DFT results

r2SCAN run on C5 Hf5 Ti1 (space group C2/m, No. 12) finished: formation energy from the elements = -0.9 eV per atom
r2SCAN+U run on Ba2 Cu2 La1 Nb1 O8 (space group I4/mcm, No. 140) finished: formation energy from the elements = -2.7 eV per atom
r2SCAN run on Ge1 Ti3 (space group I-4, No. 82) finished: formation energy from the elements = -0.5 eV per atom
r2SCAN run on Ni3Ti-type TiPd3 finished: formation energy from the elements = -0.7 eV per atom [observed: formation enthalpy -260 kJ/mol (powder, direct synthesis calorimetry)]
r2SCAN+U run on K2NaMnO4 (space group P21/m) finished: formation energy from the elements = -1.8 eV per atom
r2SCAN run on Nb4W5 (space group I4/mmm) finished: formation energy from the elements = 0.0 eV per atom
r2SCAN run on Cu1 Fe1 O3 S1 Sr2 (space group P4/nmm, No. 129) finished: formation energy from the elements = -2.1 eV per atom
r2SCAN+rVV10 run on NbMo5 (space group Cmmm) finished: formation energy from the elements = -0.1 eV per atom
HSEsol run on beta-Mg2Si finished: formation energy from the elements = -0.2 eV per atom [observed: formation enthalpy -63.59 kJ/mol (cubic)]
r2SCAN+rVV10 run on GaAlSe2 (space group P-6m2) finished: formation energy from the elements = -0.7 eV per atom
r2SCAN run on Ca1 La1 Zn10 (space group Pmmm, No. 47) finished: formation energy from the elements = -0.3 eV per atom
r2SCAN+rVV10 run on Ir1 La4 Se3 (space group Cmmm, No. 65) finished: formation energy from the elements = -1.9 eV per atom
r2SCAN+rVV10 run on Ba2 Ca2 O1 P2 (space group I4/mmm, No. 139) finished: formation energy from the elements = -1.9 eV per atom
r2SCAN+U+rVV10 run on Cl7 Mo3 Rb1 (space group C2/c, No. 15) finished: formation energy from the elements = -1.1 eV per atom
r2SCAN+rVV10 run on Ag3 As1 S4 (space group I-42m, No. 121) finished: formation energy from the elements = -0.1 eV per atom
HSE06 run on O5 P1 Ta1 (space group Pnma, No. 62) finished: formation energy from the elements = -2.7 eV per atom